Calculated properties

crystal	space group	case	expt.	method	remark	result
TaS2	-	2D sheet, biaxial strain ε∥ = +0.75%	-	DFT (PBE)	-	work function 6.0 eV
PbTe	-	sheet	-	HSE06@PBE	-	calculated band gap 1.4 eV
HfGeSi2O8	I-4m2, tetragonal	biaxial ε∥ = -1%, (001) plane	-	DFT (PBEsol)	-	lattice constant a 6.329 Å; lattice constant c 6.041 Å; density 5.973 g/cm³; mean distance to the nearest neighbour 1.702 Å; shortest distance from Hf to its first shell of neighbours 2.032 Å; longest distance from Hf to its first shell of neighbours 2.268 Å
WMoS2Se2	-	2D sheet, biaxial strain ε∥ = +2.25%	-	r2SCAN meta-GGA	without LO-TO splitting	highest zone-center phonon frequency 401 cm⁻¹
PtTe2	Pa-3, cubic	-	PtTe2 (1T monolayer, P-3m1): band gap = 0.51 eV (monolayer, film, scanning tunneling spectroscopy)	r2SCAN meta-GGA	-	calculated band gap 0.0 eV
PdNiGe	P63/mmc	-	-	SevenNet-l3i5 (machine-learned potential)	-	volume 14 Å³ per atom
InAlAsN	Pmm2	+1.5% biaxial strain in the (001) plane, other dimensions held	-	DFT (PBE)	-	mean Fermi velocity 7.238 10⁵ m/s; energy relative to the unstrained cell 4.529 meV/atom; mean in-plane stress, positive in tension 2.664 GPa
ScNbO4	P2_1, monoclinic	-	-	DFT (PBEsol)	doubtful: it includes the strain energy of another functional's geometry	formation energy -3.1 eV per atom
TeSe3	P4/mmm, tetragonal	-	-	r2SCAN+D3(BJ)	doubtful	density of states within about 0.2 eV of the Fermi level 0.491 states/eV per atom
SnSe2	-	2D sheet	-	HSE06 hybrid DFT	-	electron affinity 5.1 eV
Al4Te2SeS	P3m1, trigonal	+1.6% equibiaxial strain in (0001), other strain components zero	-	DFT-LDA	-	calculated smallest direct gap 0.765 eV
HT-LiCoO2	-	-	-	HSEsol	-	calculated smallest direct gap 4.195 eV
Be2NiCdAl2	Pm	at 12 GPa	-	DFT (PBE)	-	volume 13 Å³ per atom
rock-salt LaS	Fm-3m, cubic	-	Debye temperature = 276 K (calorimetric, low-temperature specific heat)	PET-MAD-S 1.6 (machine-learned potential)	-	longitudinal speed of sound in a polycrystal 5.223 km/s; transverse speed of sound in a polycrystal 2.824 km/s; elastic Debye temperature 318.4 K
tetragonal BaTiO3	P4mm	-3% biaxial strain in the (100) plane	unstrained BaTiO3 (tetragonal, P4mm): smallest direct gap = 3.13 eV (single crystal, 298 K, from k^2 extrapolation, optical absorption edge)	B3LYP	-	calculated smallest direct gap 3.701 eV
K2CoNiF6	P4/mmm	-0.5% biaxial strain in the (001) plane	-	DFT (PBEsol)	doubtful: the run may have ended in a false, metastable or unconverged electronic or spin state	strain normal to the (001) plane 0.615 %
RhCu	Cmmm	at 12 GPa	-	r2SCAN meta-GGA	-	density of states within about 0.2 eV of the Fermi level 1.133 states/eV per atom; mean Fermi velocity 3.806 10⁵ m/s
In2GaAs2Sb	P-3m1	-2.4% biaxial strain in the (0001) plane	-	optB88-vdW	doubtful	density of states within about 0.2 eV of the Fermi level 0.463 states/eV per atom
SiO2	Pna21	-1.5% biaxial strain in the (001) plane	unstrained SiO2 (P3221): volume = 12.58 Å³/atom (298 K, diffraction)	Vashishta (force field)	-	volume 14 Å³ per atom
Ni3O4 spinel	-	biaxial ε∥ = +1%, (001) plane	-	r2SCAN meta-GGA	-	volume 9 Å³ per atom
Fe2CoNi	R3m	-	-	RPBE	-	calculated band gap 0.0 eV
In3AsSb2	Imm2, orthorhombic	+0.75% strain applied along the [100] axis	-	DFT (PBE)	without LO-TO splitting	highest zone-center phonon frequency 194 cm⁻¹
TiCr4C5	R-3m, rhombohedral	-	-	MS2	doubtful: it includes the strain energy of another functional's geometry	formation energy 0.0 eV per atom
RbNa7Mn2O6	C2/m, monoclinic	-	-	PBE+U	-	volume 17 Å³ per atom
stannite-type CuZn2InSe4	-	at 0.5 GPa	-	DFT (PBE)	-	calculated band gap 0.2 eV
PbCdSe2	R3m, rhombohedral	at 1 GPa	-	DFT (PBEsol)	-	volume 32 Å³ per atom
YNbO4	P-4m2, tetragonal	at 16 GPa	YNbO4 (C2/c) at ambient pressure: volume = 12.36 Å³/atom (diffraction)	DFT (PBE)	-	volume 11 Å³ per atom
FeCoPtNi	Pmmm	-1% biaxial strain in the (001) plane	-	DFT (PBE)	-	volume 12 Å³ per atom
SiSSe	P3m1, trigonal	-	-	DFT-LDA	-	volume 19 Å³ per atom
InGa2PAs2	I-4m2, tetragonal	-	-	SCAN	-	hole mass (harmonic mean over directions) 0.109 m_e
Li2TaNbO6	R-3, rhombohedral	biaxial ε∥ = +1%, (10-10) plane	-	MACE-MPA-0 (machine-learned potential)	-	energy relative to the unstrained cell 2.060 meV/atom; mean in-plane stress, positive in tension 2.975 GPa
Li2AsPS6	Cm	+3% biaxial strain in the (100) plane	-	HSE06@PBE	-	calculated smallest direct gap 2.882 eV